DFT (PBEsol) predicts that Ti$_2$SrBaO$_6$ in #160 (-1% biaxial strain in the (0001) plane) (remark: doubtful) has a static dielectric constant of 146.7. Measurements on unstrained Ba0.5Sr0.5TiO3 (alloy, Pm-3m) find a static permittivity of 1077 (RLC bridge at 1 kHz).
DFT (PBE) predicts that Sc$_2$Ca$_2$CAs$_2$ in #187 (+1.2% uniaxial strain along [0001]) has an energy relative to the unstrained cell of 1.059 meV/atom and a uniaxial stress, positive in tension of 0.949 GPa.
DFT (PBEsol) predicts that CuNb in #166 has a formation energy of 0.26 eV/atom.
PBE+D3(BJ) gives WSSe in #187 (+1.5% biaxial strain in the (0001) plane) a strain normal to the (0001) plane of -0.514 %.
DFT (PBEsol) predicts that ferroelectric orthorhombic ZrO$_2$ (+1.2% uniaxial strain along [001]) has a volume of 11.3 Å³/atom. When unstrained ZrO2 (Pca21) is measured, the volume is 11.28 Å³/atom (diffraction).
r2SCAN meta-GGA gives Al$_3$CuNiIr in #63 a formation energy of -0.48 eV/atom.
SevenNet-0 (machine-learned potential) predicts that ZnMg$_5$O$_6$ in #12 (+2% biaxial strain in the (001) plane, other dimensions held) has an energy relative to the unstrained cell of 8.318 meV/atom and a mean in-plane stress, positive in tension of 6.687 GPa.
PET-OMAD-S (machine-learned potential) predicts that CsGeI2Br in Pmmm has a volume of 37.3 Å³/atom.
PBE+U gives In$_9$Ru$_5$Gd$_2$ in #139 a lattice constant a of 6.666 Å and a lattice constant c of 14.43 Å.
DFT (PBE) gives Al$_5$GaAs$_6$ in #156 (remark: doubtful: it includes the strain energy of another functional's geometry) a formation energy of -0.47 eV/atom.
GW (G0W0 from PBEsol) predicts that anatase TiO$_2$ in #141 (+1.5% biaxial strain in the (001) plane) has a calculated smallest direct gap of 3.955 eV. As measured, unstrained TiO2 (anatase, I41/amd) has a smallest direct gap of 3.5 eV.
PET-MAD-S 1.6 (machine-learned potential) gives β-Si3N4 in P63/m (at 4 GPa, started as P63/m) a volume of 10.2 Å³/atom. Measurements on Si3N4 (P63/m) at ambient pressure find a volume of 10.39 Å³/atom (200 K, diffraction).